First-principles data

When MoAgCs₂Cl₆ in #225 is calculated with r2SCAN+U+rVV10, the magnetic moment per atom is 0.00 Bohr magnetons per atom.
We ran HSE06 on anti-K2NiF4-type Ba₄Sb₂O and found that its calculated energy band gap is 1.19 eV.
When Na₄GeO₄ in #121 is calculated with r2SCAN, the density ρ is 3.05 g/cm3, the energy relative to the most stable decomposition products is 109 meV atom⁻¹ and the cohesive energy is 3.94 eV atom⁻¹.
We ran r2SCAN on InPtTm in #189 and found that its density ρ is 12.65 g/cm3, its energy relative to the most stable decomposition products is -71 meV atom⁻¹ and its DOS at the Fermi level is 0.72 per eV per atom.
We ran r2SCAN on AlLiRb₂F₆ in #164 and found that its formation energy from the elements is -3.44 eV atom⁻¹.
Experiment gives SnBr2 (Pnma) a formation enthalpy of -63.6 kcal/mol (single crystal, 298 K). We ran r2SCAN+rVV10 on SnBr2 in P63/m and found that its formation energy from the elements is -0.83 eV atom⁻¹.
We ran r2SCAN+rVV10 on Ca₄SbAsO in #107 (remark: without LO-TO splitting) and found that its highest Γ-point phonon frequency is 390 cm⁻¹.
We ran a study of an altermagnet's splitting in HSE06 (with r2SCAN's k-mesh correction) on ramsdellite MnO₂ and found that its average altermagnetic spin splitting (HSE06) is 0.036 eV.
When BeP₂N₄ in #227 is calculated with PBE, the formation energy from the elements is -0.44 eV atom⁻¹.
When FeNiCsF₆ in #115 is calculated with r2SCAN+U, the density ρ is 4.27 g/cm3 and the energy relative to the most stable decomposition products is 21 meV atom⁻¹.
Experiment gives AlNa3P2 (Ibam) a volume of 22.63 Å³/atom (diffraction). When AlNa₃P₂ in #72 is calculated with r2SCAN, the average volume per atom is 22.3 Å³/atom.
We ran r2SCAN+U on Ni₃O₆As in #2 and found that its formation energy from the elements is -1.28 eV atom⁻¹.
When ReLiN₂ in #166 is calculated with r2SCAN+rVV10, the magnetic moment per atom is 0.00 Bohr magnetons per atom.
We ran PBE+U on Mn4F15 in C2 and found that its calculated smallest valence-to-conduction band separation at the same k-point is 0.39 eV.
When Ru₂LaB₆ in #71 is calculated with r2SCAN, the density ρ is 7.26 g/cm3, the energy relative to the most stable decomposition products is 108 meV atom⁻¹, the cohesive energy is 6.42 eV atom⁻¹ and the DOS at the Fermi level is 0.33 per eV per atom.
We ran r2SCAN on Ca2YF7 in P-1 and found that its density ρ is 4.02 g/cm3 and its cohesive energy is 5.75 eV atom⁻¹.
We ran r2SCAN on BaMnCuAs2 in P4/nmm and found that its formation energy from the elements is -0.80 eV atom⁻¹.
We ran HSEsol on KCsS in #129 and found that its magnetic moment per atom is 0.00 Bohr magnetons per atom.
We ran r2SCAN+U on Cs2CrF4 in C2/m and found that its formation energy from the elements is -2.87 eV atom⁻¹.
When HfTiO4 (orthorhombic alpha-PbO2 type, disordered, Pbcn) is measured, the formation enthalpy is -2034 kJ/mol, or -3.513 eV/atom (powder, 298 K, oxide-melt solution calorimetry with tabulated oxide enthalpies). When HfTiO4 in I41/a is calculated with r2SCAN, the formation energy from the elements is -3.54 eV atom⁻¹.
When Tl₃SbS₄ in #217 is calculated with HSE06, the calculated smallest valence-to-conduction band separation at the same k-point is 2.01 eV.
We ran r2SCAN+U on FeMnZnF₆ in #102 and found that its calculated smallest valence-to-conduction band separation at the same k-point is 2.55 eV.
When RhMn₃Sc₂ in #194 is calculated with r2SCAN, the min(E_non-FM) − E_FM is -164 meV per magnetic atom.
When CaBa₄S₅ in #166 is calculated with HSE06, the calculated energy band gap is 3.03 eV.